InN2Y [#129] (keeping the ScInN2 lattice) was studied in PBE, where its elastic modulus C33 equals 437.2 GPa, its elastic modulus C44 equals 122.7 GPa, its Hill-averaged Poisson ratio equals 0.274, its longitudinal wave velocity of the polycrystalline aggregate equals 7.541 km/s, its transverse elastic wave velocity in the polycrystal equals 4.211 km/s and its Debye temperature ΘD from the average sound velocity equals 604.5 K.
Within PBE, Cd2SSe [#115] is found to have an elastic modulus C33 of 61.53 GPa, an elastic modulus C44 of 22.93 GPa, a Hill-averaged Poisson ratio of 0.353, a longitudinal wave velocity of the polycrystalline aggregate of 3.760 km/s, a transverse elastic wave velocity in the polycrystal of 1.790 km/s and a Debye temperature ΘD from the average sound velocity of 197.6 K.
Within r²SCAN, hcp Re is found to have an elastic modulus C33 of 702.4 GPa, an elastic modulus C44 of 163.8 GPa, a Hill-averaged Poisson ratio of 0.297, a longitudinal wave velocity of the polycrystalline aggregate of 5.485 km/s, a transverse elastic wave velocity in the polycrystal of 2.945 km/s and a Debye temperature ΘD from the average sound velocity of 399.6 K. In experiments on it, the C33 is 683 GPa (hcp), the C44 is 168.5 GPa (hexagonal, single crystal, 293 K, ultrasonic), the Poisson's ratio is 0.26 (hcp), the longitudinal speed of sound is 5.3 km/s (polycrystal), the transverse speed of sound is 2.89 km/s (ultrasonic) and the Debye temperature is 429 K (0 K).
Within r²SCAN+D3(BJ), LiO6Sr3Ta [#167] is found to have an elastic modulus C33 of 190.7 GPa, an elastic modulus C44 of 46.56 GPa, a Hill-averaged Poisson ratio of 0.278, a longitudinal wave velocity of the polycrystalline aggregate of 5.478 km/s, a transverse elastic wave velocity in the polycrystal of 3.036 km/s and a Debye temperature ΘD from the average sound velocity of 418.4 K.
Within PBEsol, O4SiSn [#164] is found to have an elastic modulus C33 of 224.3 GPa and an elastic modulus C44 of 14.12 GPa.
Within PBE, Be3HgO4 [#121] is found to have an elastic modulus C33 of 209.2 GPa, an elastic modulus C44 of 89.45 GPa, a Hill-averaged Poisson ratio of 0.301, a longitudinal wave velocity of the polycrystalline aggregate of 6.342 km/s, a transverse elastic wave velocity in the polycrystal of 3.385 km/s and a Debye temperature ΘD from the average sound velocity of 537.1 K.
NaBiTi2O6 [P4mm] was studied in PBE, where its elastic modulus C33 equals 47.50 GPa, its elastic modulus C44 equals 6.41 GPa and its Hill-averaged Poisson ratio equals 0.345.
KSr2AsCl2 [P-6m2] was studied in revPBE, where its elastic modulus C33 equals 49.24 GPa, its elastic modulus C44 equals 5.47 GPa, its Hill-averaged Poisson ratio equals 0.309, its longitudinal wave velocity of the polycrystalline aggregate equals 3.518 km/s, its transverse elastic wave velocity in the polycrystal equals 1.850 km/s and its Debye temperature ΘD from the average sound velocity equals 189.8 K.